Crystal; Space group; experimental value; Functional; Remark; Result
NiIrO₄; Cmmm; -; r2SCAN; -; "largest local moment 1.48 μB; spontaneous magnetization 0.00 T; magnitude of the spin polarisation of the Fermi-level density of states 0.00 %; lowest energy among non-FM spin configurations, referenced to FM -18 meV per magnetic atom"
MnCoB₂; Pmn2₁; Co0.5Mn0.5B (alloy, Pnma): saturation moment per atom = 0.4245 μB (VSM); PBEsol; -; "largest local moment 1.52 μB; spontaneous magnetization 0.70 T; magnitude of the spin polarisation of the Fermi-level density of states 54 %; lowest energy among non-FM spin configurations, referenced to FM 12 meV per magnetic atom"
FePd₃; I4/mmm; "FePd3 (Cu3Au type, Pm-3m): ordered moment = 2.72 μB (for Fe, ordered state); FePd3 (Pm-3m): saturation moment per atom = 1.1 μB (magnetic induction)"; r2SCAN; -; "largest local moment 3.52 μB; spontaneous magnetization 0.85 T; magnitude of the spin polarisation of the Fermi-level density of states 33 %; lowest energy among non-FM spin configurations, referenced to FM 124 meV per magnetic atom"
CuV₂O₆; P2₁/c; CuV2O6 (triclinic, P-1): ordered moment = 0.7 μB (for Cu, 0 K, powder neutron diffraction with NMR extrapolation); r²SCANh; -; "largest local moment 0.73 μB; spontaneous magnetization 0.00 T; lowest energy among non-FM spin configurations, referenced to FM -1 meV per magnetic atom"
NiTeS; Pnma; -; r2SCAN; the magnetic order is undecided; "largest local moment 0.28 μB; spontaneous magnetization 0.00 T; magnitude of the spin polarisation of the Fermi-level density of states 0.00 %; lowest energy among non-FM spin configurations, referenced to FM -2 meV per magnetic atom"
Ti₃VRu; R3m; -; r2SCAN; -; "largest local moment 1.50 μB; spontaneous magnetization 0.00 T; magnitude of the spin polarisation of the Fermi-level density of states 0.00 %; lowest energy among non-FM spin configurations, referenced to FM -19 meV per magnetic atom"
NiMnO₃; R3c; "NiMnO3 (R-3): ordered moment = 2.2 μB (for Mn, neutron diffraction); NiMnO3 (ilmenite, R-3): saturation magnetisation = 0.126 T (298 K)"; r²SCAN+U; -; "largest local moment 2.62 μB; spontaneous magnetization 0.25 T; lowest energy among non-FM spin configurations, referenced to FM -33 meV per magnetic atom"
Mn5Ti3Ge2O20; P2/c; -; r²SCAN+U; the magnetic order is undecided; "largest local moment 2.58 μB; spontaneous magnetization 0.12 T; lowest energy among non-FM spin configurations, referenced to FM -3 meV per magnetic atom"
Cu₂VTe₂; I-42d; -; HSE06+D3; -; "largest local moment 2.53 μB; spontaneous magnetization 0.00 T; lowest energy among non-FM spin configurations, referenced to FM -23 meV per magnetic atom"
Ag₂Ni₄Mn₃Fe(PO₄)₆; C2; -; r²SCAN+U; the magnetic order is undecided; "largest local moment 4.29 μB; spontaneous magnetization 0.24 T; lowest energy among non-FM spin configurations, referenced to FM -6 meV per magnetic atom"
Ta4FeP; P4/mcc; -; r2SCAN; the magnetic order is undecided; "largest local moment 1.39 μB; spontaneous magnetization 0.00 T; magnitude of the spin polarisation of the Fermi-level density of states 0.00 %; lowest energy among non-FM spin configurations, referenced to FM -2 meV per magnetic atom"
pyrite-type MnTe₂; -; ordered moment = 5 μB (pyrite, for Mn); r²SCAN+rVV10; -; "largest local moment 4.36 μB; spontaneous magnetization 0.00 T; lowest energy among non-FM spin configurations, referenced to FM -110 meV per magnetic atom"
CoFeSe2; P-4m2; -; HSEsol; -; "largest local moment 3.44 μB; spontaneous magnetization 0.00 T; lowest energy among non-FM spin configurations, referenced to FM -126 meV per magnetic atom"
Fe₇Co; Im-3m; -; r2SCAN; -; "largest local moment 2.82 μB; spontaneous magnetization 2.55 T; magnitude of the spin polarisation of the Fermi-level density of states 64 %; lowest energy among non-FM spin configurations, referenced to FM 181 meV per magnetic atom"
Na4NpO5; I4/m; -; r²SCAN+U; -; "largest local moment 1.02 μB; spontaneous magnetization 0.00 T; lowest energy among non-FM spin configurations, referenced to FM -3 meV per magnetic atom"
CuPt2O4; I41/a; -; r²SCAN+U; -; "largest local moment 0.51 μB; spontaneous magnetization 0.00 T; magnitude of the spin polarisation of the Fermi-level density of states 48 %; lowest energy among non-FM spin configurations, referenced to FM 8 meV per magnetic atom"
Hf₂Zr₅Ti₂O₉; P31m; -; r²SCAN+U; -; "largest local moment 0.85 μB; spontaneous magnetization 0.00 T; magnitude of the spin polarisation of the Fermi-level density of states 0.00 %; lowest energy among non-FM spin configurations, referenced to FM -103.5 meV per magnetic atom"
BaNbO₃; P23; -; r2SCAN; the magnetic order is undecided; "largest local moment 0.13 μB; spontaneous magnetization 0.03 T; magnitude of the spin polarisation of the Fermi-level density of states 100 %"
Zr5Ga3; P63/mcm; -; r2SCAN; -; "largest local moment 0.24 μB; spontaneous magnetization 0.09 T; magnitude of the spin polarisation of the Fermi-level density of states 13 %; lowest energy among non-FM spin configurations, referenced to FM 5 meV per magnetic atom"
Gd2Ir3Zn; R-3m; -; r2SCAN; -; "largest local moment 7.10 μB; spontaneous magnetization 1.55 T; magnitude of the spin polarisation of the Fermi-level density of states 2 %; lowest energy among non-FM spin configurations, referenced to FM 8 meV per magnetic atom"
MgNiO₂; P4/nmm; -; r²SCAN+U; -; "largest local moment 1.66 μB; spontaneous magnetization 0.00 T; lowest energy among non-FM spin configurations, referenced to FM -77 meV per magnetic atom"
Y₄BiTiTe₄; I4/m; -; r2SCAN; -; "largest local moment 1.80 μB; spontaneous magnetization 0.00 T; magnitude of the spin polarisation of the Fermi-level density of states 0.00 %; lowest energy among non-FM spin configurations, referenced to FM -11 meV per magnetic atom"
Co₂Al₃; I4/mmm; -; r2SCAN; the magnetic order is undecided; "largest local moment 0.85 μB; spontaneous magnetization 0.00 T; magnitude of the spin polarisation of the Fermi-level density of states 0.00 %; lowest energy among non-FM spin configurations, referenced to FM 0.0 meV per magnetic atom"
LiCo(PO₄)F; P-1; -; r²SCAN+U; -; "largest local moment 3.07 μB; spontaneous magnetization 0.00 T; lowest energy among non-FM spin configurations, referenced to FM -38 meV per magnetic atom"
FeMoO₃; P-1; -; r²SCAN+U; the magnetic order is undecided; "largest local moment 3.38 μB; spontaneous magnetization 0.00 T; lowest energy among non-FM spin configurations, referenced to FM -72 meV per magnetic atom"
Eu₂Ag₇Zn₂In₈; C2/m; -; r2SCAN; -; "largest local moment 6.90 μB; spontaneous magnetization 0.00 T; magnitude of the spin polarisation of the Fermi-level density of states 0.00 %; lowest energy among non-FM spin configurations, referenced to FM -6 meV per magnetic atom"
MgVSiO₄; P4₁22; -; r²SCAN+U; -; "largest local moment 2.15 μB; spontaneous magnetization 0.00 T; lowest energy among non-FM spin configurations, referenced to FM -221 meV per magnetic atom"
Al₂CrTi₂O₈; Pc; -; r²SCAN+U; the magnetic order is undecided; "largest local moment 2.41 μB; spontaneous magnetization 0.19 T; lowest energy among non-FM spin configurations, referenced to FM -2 meV per magnetic atom"
olivine-type Mn₂SiS₄; Pnma; -; r2SCAN; -; "largest local moment 4.34 μB; spontaneous magnetization 0.00 T; lowest energy among non-FM spin configurations, referenced to FM -65 meV per magnetic atom"
Ni2PdPtO6; R3; -; r²SCAN+U; -; "largest local moment 1.66 μB; spontaneous magnetization 0.00 T; lowest energy among non-FM spin configurations, referenced to FM -4 meV per magnetic atom"
cubic Gd₂O₃; -; -; r2SCAN; the magnetic order is undecided; "largest local moment 6.86 μB; spontaneous magnetization 0.00 T; lowest energy among non-FM spin configurations, referenced to FM -5 meV per magnetic atom"
Ba₅Hg₃; P6₃/mcm; -; r2SCAN; -; "largest local moment 0.28 μB; spontaneous magnetization 0.02 T; magnitude of the spin polarisation of the Fermi-level density of states 16 %; lowest energy among non-FM spin configurations, referenced to FM -21 meV per magnetic atom"